ZrFe6Si5Ge (space group P-6m2) by GGA-PBEsol (remark: not the ground state) => density of states within about 0.4 eV of the Fermi energy 0.877 states/eV per atom, spin polarization near the Fermi level -43.23 %, maximum local spin moment 1.236 μ_B, energy of mixing ΔE$_{mix}$ (reference states: ZrFe$_6$Ge$_6$ and ZrFe$_6$Si$_6$, both in space group P6/mmm) 6.870 meV per atom
hexagonal ordered In$_{0.5}$Ga$_{0.5}$S (space group #186), freestanding sheet, 3 ML by r2SCAN+D4 => calculated minimum vertical band gap 1.474 eV
trigonal ordered In$_{0.75}$Ga$_{0.25}$Te$_{0.25}$Se$_{0.75}$ (space group #156), substitutional S impurity at the Se site (SSe) (site 3 of 3), 1 in every 12 substituted by LDA => calculated electronic gap between occupied and empty levels 0.120 eV
orthorhombic magnesium germanium nitride by LDA => calculated width of the largest electronic gap close to E$_F$ 2.877 eV, calculated electronic gap between occupied and empty levels 2.877 eV [experiment: MgGeN2 (Pna21): band gap 4.28 eV (film, optical transmittance)]
TaVNb2O10 (space group Pm) by HSE06 (remark: doubtful: it includes the strain energy of another functional's geometry) => energy of mixing ΔE$_{mix}$ (reference states: TaNbO$_5$ and VNbO$_5$, both in space group P2/m) 2.725 meV per atom
NiAl5 (space group P2/m), (001) surface, 12.9 Å film by r2SCAN+rVV10 (remark: doubtful: it includes the strain energy of another functional's geometry) => surface energy σ 1.07 J/m2
trigonal Hf$_3$CN$_2$ (space group #164), substitutional Pb impurity at the Hf site (PbHf) (site 2 of 3), dopant: Pb, 16.7% by GGA-PBE => density of states within about 0.4 eV of the Fermi energy 0.190 states/eV per atom
Zr$_2$AlN MAX phase, substitutional P impurity at the N site (PN), 1 in every 8 substituted by GGA-PBE => energy of substitution 2.11 eV